CdZnSSe (Pmn2_1, No. 31), (100)-oriented surface, 14.2 Å thick | r²SCAN | calculated band gap 2.1 eV [observed: Cd0.5Zn0.5S0.5Se0.5 (wurtzite, P63mc): band gap 2.45 eV (film, 300 K, optical transmission)]
ordered PdSe1.75S0.25 (P3m1, No. 156) | r2SCAN+D3(BJ) | calculated density 7.199 g/cc | average distance from each atom to its closest neighbor 2.478 Å | lattice parameter along the a axis 7.448 Å | c 4.853 Å | average distance between Se and its 3 nearest neighbours 2.520 Å | average distance between S and its 3 nearest neighbours 2.413 Å
K2NiF4-type Ca2SiO4, Mo replacing Si (Mo(Si)), on 1 of 5 sublattice sites | r2SCAN+rVV10 | total spin moment ms of the cell 2 μ_B | largest single-site spin moment (m_max) 1.159 μ_B
ordered Ba0.25Ca0.75Al2 (P3m1, No. 156), Sc replacing Ca (Sc(Ca)) (next to 12 Al, 3 Ba and 1 Ca), on 1 of 9 sublattice sites | HSE | N(E) within ~0.4 eV of EF 0.418 states/eV per atom
SnGeSeTe (Pm, No. 6), neutral antisite Sn on the Te sublattice (Sn(Te)), 32-atom supercell, referenced to the pure elements | r²SCAN (remark: doubtful: it includes the strain energy of another functional's geometry) | formation energy 1.3 eV
SmSF (P4/nmm, No. 129) | GGA-PBEsol | N(E) within ~0.4 eV of EF 2.354 states/eV per atom | spin polarization near EF 95.79 % | largest single-site spin moment (m_max) 5.133 μ_B
La2ZnRhO6 (P2_1/c, No. 14), (010)-oriented surface, 5.7 Å thick | GGA-PBEsol | surface energy γ 1.3 J/m^2
V2WB6 (P6/mmm) | GGA-PBEsol | cell volume per atom 8 Å3/atom